crystal & space group & system & experiment & functional & V/N [Å3/atom] \\
\hline
rhombohedral ScIn$_2$AlO$_6$ & R3, No. 146 & R3 ordered phase, 42% dissimilar pairs & - & GGA-PBEsol & 11.3 \\
Mg8S4Se3Te & P3m1 & +0.75% biaxial strain in the (0001) plane & - & PET-OMat-S+D3(BJ) (machine-learned potential) & 25.0 \\
tetragonal KLaSn$_2$O$_6$ & P4/mmm, No. 123 & +3% (001) biaxial strain & - & SevenNet-l3i5 (machine-learned potential) & 14.4 \\
orthorhombic ordered RbCl$_{0.6}$Br$_{0.4}$ & Immm, No. 71 & - & - & optB88-vdW & 37.8 \\
monoclinic GaAlO$_3$ & P2$_1$, No. 4 & uniaxial strain ∥ [100]: -0.75% & - & PET-MAD-S 1.6 (machine-learned potential) & 13.7 \\
cubic antiperovskite Ca$_3$PbO & - & - & volume = 22.77 Å³/atom (diffraction) & MS2 & 22.8 \\
monoclinic HfZrAs$_2$P$_2$ & Pm, No. 6 & uniaxial strain ∥ [100]: -2.4% & - & GGA-PBE & 17.7 \\
Li2NiW2O8 & P-1 & -1.5% biaxial strain in the (010) plane & unstrained Li2NiW2O8 (P-1): volume = 10.34 Å³/atom (diffraction) & GGA-PBEsol & 10.0 \\
α-quartz SiO$_2$ & P3$_2$21, No. 154 & - & volume = 12.58 Å³/atom (diffraction) & SevenNet-l3i5 (machine-learned potential) & 13.4 \\
h-BN & - & uniaxial strain ∥ [0001]: -2.4% & unstrained BN (P63/mmc): volume = 9.04 Å³/atom (diffraction) & rev-vdW-DF2 & 8.7 \\
Mg3ZnO4 & P4/mmm & - & - & rigid-ion Morse (force field) & 9.4 \\
tetragonal Ti$_3$NbCo$_8$ & P$\bar{4}$m2, No. 115 & uniaxial strain ∥ [110]: -1% & - & PET-OMat-S (machine-learned potential) & 12.3 \\
Ga4Al4N7Sb & Cm & - & - & PET-OMat-S (machine-learned potential) & 12.9 \\
monoclinic HgGaS$_2$Cl & P2/m, No. 10 & - & - & MACE-MPA-0 (machine-learned potential) & 24.9 \\
tetragonal Ti$_2$CS$_2$ & I4/mmm, No. 139 & - & - & r²SCAN+rVV10 & 17.7 \\
Ni2GeSi & Pmc21 & +1.5% biaxial strain in the (001) plane & - & LDA & 12.4 \\